First-principles data

Ca5PdAg4 in P4/mmm, tetragonal (+1% strain applied along the [100] axis) was studied in r2SCAN meta-GGA, where its density of states within about 0.2 eV of the Fermi level equals 0.571 states/eV per atom, its energy relative to the unstrained cell equals 0.379 meV/atom and its uniaxial stress, positive in tension equals 0.387 GPa.
Within BLYP, TiTaCo5Pt in Pmm2, orthorhombic is found to have a density of states within about 0.2 eV of the Fermi level of 1.095 states/eV per atom.
Within r2SCAN+SOC, La4PdAg3 in Pmm2, orthorhombic is found to have a density of states within about 0.2 eV of the Fermi level of 0.891 states/eV per atom.
ZrCo2Ga in Fm-3m, cubic (same cell size and shape as ZrPd2Ga) was studied in SOGGA, where its density of states within about 0.2 eV of the Fermi level equals 0.503 states/eV per atom, its mean Fermi velocity equals 3.239 10⁵ m/s, its spin polarisation near the Fermi level equals 61.67 % and its largest spin moment on one atom equals 0.691 μB.
L10 FeNi in P4/mmm, tetragonal was studied in HSE06 hybrid DFT, where its density of states within about 0.2 eV of the Fermi level equals 0.371 states/eV per atom, its spin polarisation near the Fermi level equals -48.32 % and its largest spin moment on one atom equals 3.038 μB. Experimentally, FeNi (alloy, Fm-3m) has an ordered moment of 2.6 μB (for Fe, neutron diffuse scattering).
Within HSE06 hybrid DFT, Fe3Au2 in P4/mmm, tetragonal (same cell size and shape as Fe3Ni2) (remark: doubtful: it relaxed to a cell whose proportions differ from the given one's by over 8%) is found to have a density of states within about 0.2 eV of the Fermi level of 0.364 states/eV per atom, a spin polarisation near the Fermi level of -54.09 % and a largest spin moment on one atom of 3.183 μB.
Within r2SCAN meta-GGA, RuPd3Ge2Si2 in P4mm, tetragonal is found to have a density of states within about 0.2 eV of the Fermi level of 0.180 states/eV per atom, a spin polarisation near the Fermi level of 18.57 % and a largest spin moment on one atom of 0.587 μB.
Within DFT (PBEsol), MgTiPd4 in Cmmm, orthorhombic is found to have a density of states within about 0.2 eV of the Fermi level of 0.585 states/eV per atom.
Within TASK, A15 V3Ir (ε_biax = +2.4% in the (110) plane) (remark: doubtful) is found to have a density of states within about 0.2 eV of the Fermi level of 0.559 states/eV per atom.
Within BEEF-vdW, Ba2Sr2LiZn in Amm2, orthorhombic (same cell size and shape as Ba2Ca2LiZn) is found to have a density of states within about 0.2 eV of the Fermi level of 1.254 states/eV per atom.
Within r2SCAN meta-GGA, Mn5Co in Amm2, orthorhombic is found to have a density of states within about 0.2 eV of the Fermi level of 1.207 states/eV per atom.
LaPt5As in P4/mmm, tetragonal was studied in r2SCAN meta-GGA, where its density of states within about 0.2 eV of the Fermi level equals 0.369 states/eV per atom.
MgCoIrSn in F-43m, cubic was studied in optB88-vdW, where its density of states within about 0.2 eV of the Fermi level equals 0.497 states/eV per atom, its mean Fermi velocity equals 4.003 10⁵ m/s, its spin polarisation near the Fermi level equals 42.73 % and its largest spin moment on one atom equals 0.441 μB.
Within r2SCAN+SOC, YLuAu6 in Pmm2, orthorhombic (+0.75% strain applied along the [001] axis) is found to have a density of states within about 0.2 eV of the Fermi level of 0.326 states/eV per atom, an energy relative to the unstrained cell of 0.388 meV/atom and a uniaxial stress, positive in tension of 0.826 GPa.
CrTiH5 in Immm, orthorhombic was studied in DFT (PBEsol), where its density of states within about 0.2 eV of the Fermi level equals 0.301 states/eV per atom and its largest spin moment on one atom equals 2.302 μB.
Within TM, Lu6Bi2O in Fm-3m, cubic is found to have a density of states within about 0.2 eV of the Fermi level of 1.131 states/eV per atom.
Y3PdZn2 in P4/mmm (+1.2% uniaxial strain along [001]) was studied in r2SCAN meta-GGA, where its density of states within about 0.2 eV of the Fermi level equals 0.640 states/eV per atom, its energy relative to the unstrained cell equals 0.692 meV/atom and its uniaxial stress, positive in tension equals 0.928 GPa.
WTa5Ti2 in P-4m2 was studied in r2SCAN meta-GGA, where its density of states within about 0.2 eV of the Fermi level equals 0.904 states/eV per atom, its shear modulus (Hill average) equals 60.25 GPa, its Young's modulus (Hill average) equals 164.0 GPa, its elastic constant C11 equals 292.0 GPa, its elastic constant C12 equals 134.8 GPa and its elastic constant C13 equals 156.8 GPa.
MgInSnP in P4mm, tetragonal was studied in DFT (PBEsol), where its density of states within about 0.2 eV of the Fermi level equals 0.357 states/eV per atom, its mean Fermi velocity equals 6.139 10⁵ m/s, its elastic constant C11 equals 67.00 GPa, its elastic constant C12 equals 47.80 GPa, its elastic constant C13 equals 15.24 GPa and its elastic constant C33 equals 12.58 GPa.
Within r2SCAN meta-GGA, InAlSe2 in P4/mmm (on the lattice of InSbSe2) is found to have a density of states within about 0.2 eV of the Fermi level of 0.493 states/eV per atom and a mean Fermi velocity of 7.582 10⁵ m/s.
SrY3Mg4 in P4/mmm, tetragonal was studied in HSE06 hybrid DFT, where its density of states within about 0.2 eV of the Fermi level equals 0.874 states/eV per atom, its shear modulus (Hill average) equals 20.87 GPa, its Young's modulus (Hill average) equals 52.52 GPa, its elastic constant C11 equals 83.11 GPa, its elastic constant C12 equals -1.03 GPa and its elastic constant C13 equals 28.90 GPa.
LaGdNi4Ga2 in P-6m2, hexagonal was studied in PBEsol+SOC, where its density of states within about 0.2 eV of the Fermi level equals 0.642 states/eV per atom, its largest spin moment on one atom equals 6.755 μB and its largest orbital moment on one atom, in size equals 0.033 μB.
TaCo4Al5 in P4/mmm, tetragonal (ε_biax = -0.5% in the (001) plane) was studied in HSE06 hybrid DFT, where its density of states within about 0.2 eV of the Fermi level equals 0.262 states/eV per atom, its energy relative to the unstrained cell equals 0.761 meV/atom and its mean in-plane stress, positive in tension equals -2.063 GPa.
Within r2SCAN meta-GGA, La3YIn4 in P4/mmm, tetragonal (+3% strain applied along the [100] axis) is found to have a density of states within about 0.2 eV of the Fermi level of 0.495 states/eV per atom, an energy relative to the unstrained cell of 2.059 meV/atom and a uniaxial stress, positive in tension of 0.563 GPa.
CeYLi4In2 in P4/mmm, tetragonal was studied in DFT (PBEsol) (remark: doubtful), where its density of states within about 0.2 eV of the Fermi level equals 1.318 states/eV per atom and its largest spin moment on one atom equals 0.831 μB.
Within SCAN, Pd5AuIn4 in P4/mmm, tetragonal (ε_biax = +3% in the (100) plane) is found to have a density of states within about 0.2 eV of the Fermi level of 0.333 states/eV per atom.
FeB-type titanium monoboride was studied in HSE06 hybrid DFT, where its density of states within about 0.2 eV of the Fermi level equals 0.336 states/eV per atom, its shear modulus (Hill average) equals 217.9 GPa, its Young's modulus (Hill average) equals 496.1 GPa, its Poisson's ratio (Hill average) equals 0.138, its longitudinal speed of sound in a polycrystal equals 10.55 km/s and its transverse speed of sound in a polycrystal equals 6.836 km/s. Experimentally, it has a Young's modulus of 467 GPa.
Within optB88-vdW, Y2Cu2In in P4/mbm, tetragonal (+0.8% strain applied along the [110] axis) is found to have a density of states within about 0.2 eV of the Fermi level of 0.804 states/eV per atom.
Within HSE06 hybrid DFT, SrMg2Cu2 in I4/mmm, tetragonal is found to have a density of states within about 0.2 eV of the Fermi level of 0.469 states/eV per atom, a shear modulus (Hill average) of 9.51 GPa, a Young's modulus (Hill average) of 26.46 GPa, an elastic constant C11 of 43.14 GPa, an elastic constant C12 of 40.61 GPa and an elastic constant C13 of 35.69 GPa.
ZrVS3Se in Pm (+0.75% uniaxial strain along [010]) was studied in rVV10, where its density of states within about 0.2 eV of the Fermi level equals 0.520 states/eV per atom, its spin polarisation near the Fermi level equals 88.83 %, its largest spin moment on one atom equals 1.075 μB, its energy relative to the unstrained cell equals 0.401 meV/atom and its uniaxial stress, positive in tension equals 0.701 GPa.
Within OFR2, Ba2Pt2Pd2Sb3 in I-4m2, tetragonal is found to have a density of states within about 0.2 eV of the Fermi level of 0.413 states/eV per atom.
Pd5SnAs2 in Immm (on the lattice of Ni5SnAs2) was studied in r2SCAN+rVV10, where its density of states within about 0.2 eV of the Fermi level equals 0.354 states/eV per atom.